Task: estimate the HSE06+D3 result for orthorhombic CsLu7Se11 (space group Cmce, no. 64).
Answer: E_f -2.07 eV/atom

Task: estimate the HSE06+D3 result for scheelite-type BaMoO4 (space group I41/a, no. 88) (remark: without LO-TO splitting).
Answer: highest-frequency Γ mode without LO–TO splitting 946 1/cm
As measured, it has a highest zone-centre phonon of 892 cm⁻¹ (spontaneous Raman).

Q: What does hybrid DFT (HSE06) give for tetragonal SrC2 (space group I4/mmm, no. 139)?
A: The calculated min. direct gap is 3.82 eV.

Task: estimate the revPBE+D3 result for RbAuI3 (space group C2/m).
Answer: cell parameter a 13.640 Å, lattice parameter b 7.977 Å, cell parameter along the c axis 8.437 Å and interaxial angle β 120.59 °
When it is measured, a = 13.447, b = 7.873, c = 8.767 Å (single crystal, 200 K, single-crystal X-ray diffraction, on the paper's own axes).

Task: estimate the HSE06+D3 result for X2-Y2SiO5 (space group C2/c).
Answer: calculated min. direct gap 6.65 eV
Experiment gives it an optical gap of 6.69 eV (8 K).

Q: What does RPBE give for hexagonal V2GeC (space group P63/mmc, no. 194) (remark: the same as without the splitting, since it is a metal in RPBE)?
A: The maximum phonon frequency at Γ with the non-analytical term correction is 660 1/cm.

Q: What does rev-vdW-DF2 give for spinel ZnGa2O4?
A: The E_f is -1.90 eV/atom.

Q: What does r2SCAN+D4 give for PdSe (space group P42/mbc)?
A: The cell parameter a is 11.656 Å and the cell parameter along the c axis is 7.024 Å.
Measurements on PdSe (P42/mbc) find a = 11.565, c = 6.998 Å.

Q: What does hybrid DFT (HSE06) give for CuAl2-type FeGe2?
A: The cell parameter a is 5.997 Å and the cell parameter along the c axis is 4.956 Å.
Measurements on FeGe2 (I4/mcm) find a = 5.911, c = 5.001 Å (C16 type).

Task: estimate the r2SCAN+rVV10, corrected for spin-orbit coupling result for pyrochlore Sn2Ta2O7.
Answer: calculated VBM–CBM gap 1.57 eV

Q: What does vdW-DF-cx give for thiospinel FeCr2S4?
A: The cell parameter a is 9.770 Å.
Measurements on it find a = 9.97 Å (spinel).

Q: What does AM05 give for SmScO3 (space group Pnma)?
A: The elastic tensor component C33 is 288 GPa, the elastic tensor component C44 is 83.6 GPa and the elastic tensor component C66 is 103 GPa.

Q: What does LAK give for monoclinic Cu2GeS3 (space group Cc, no. 9)?
A: The elastic tensor component C33 is 140 GPa, the elastic tensor component C44 is 33.3 GPa and the elastic tensor component C66 is 42.5 GPa.

Q: What does DFT (PBE) give for CsCl-type CsBr (space group Pm-3m, no. 221)?
A: The cell volume per atom is 42.3 A^3/atom.

Q: What does DFT (r2SCAN) give for orthorhombic Cs2HgCl4 (space group Pnma, no. 62)?
A: The cell volume per atom is 36.6 A^3/atom.
When Cs2HgCl4 (Pnma) is measured, the volume is 35.38 Å³/atom (diffraction).

Q: What does optB86b-vdW give for grossite (CaAl4O7)?
A: The E_f is -3.22 eV/atom.
As measured, it has a formation enthalpy of -4023 kJ/mol, or -3.475 eV/atom (monoclinic).